Simulation summary

CoPd3Ni2 (C2/m); PET-OMat-S (machine-learned potential); formation energy per atom: 0.07 eV/atom
Ti2SiGe (P21/m); DFT-LDA (remark: doubtful: it includes the strain energy of another functional's geometry); formation energy per atom: -0.75 eV/atom
CaZrS3 (R32); PET-MAD-S 1.6+D3(BJ) (machine-learned potential); formation energy per atom: -2.09 eV/atom
CsYZnTe3 (Cmcm); GGA-PBE; formation energy per atom: -1.12 eV/atom
Ti4MoN5 (C2/m); GGA-PBEsol; formation energy per atom: -1.63 eV/atom
ZrTaSnS6, two-dimensional crystal; GGA-PBEsol (remark: doubtful: it includes the strain energy of another functional's geometry); formation energy per atom: -0.99 eV/atom
WTeS (C2/m); SevenNet-l3i5 (machine-learned potential) (remark: doubtful: it includes the strain energy of another functional's geometry); formation energy per atom: -0.40 eV/atom
Ca2Si3C (R32); PET-MAD-S 1.6 (machine-learned potential); formation energy per atom: -0.16 eV/atom
Ge2SbAlSe5 (P3m1); r²SCAN (remark: doubtful: it includes the strain energy of another functional's geometry); formation energy per atom: -0.37 eV/atom
ScAg2 (I4/mmm); GGA-PBE; formation energy per atom: -0.31 eV/atom
NaLiSb2Se4 (Cm); PET-OMat-S (machine-learned potential); formation energy per atom: -0.62 eV/atom
M'-yttrium orthotantalate; PW91 (remark: doubtful: it includes the strain energy of another functional's geometry); formation energy per atom: -3.37 eV/atom; vs expt.: formation enthalpy -2067 kJ/mol (M' monoclinic, powder, 298 K, oxide melt solution calorimetry with literature oxide enthalpies)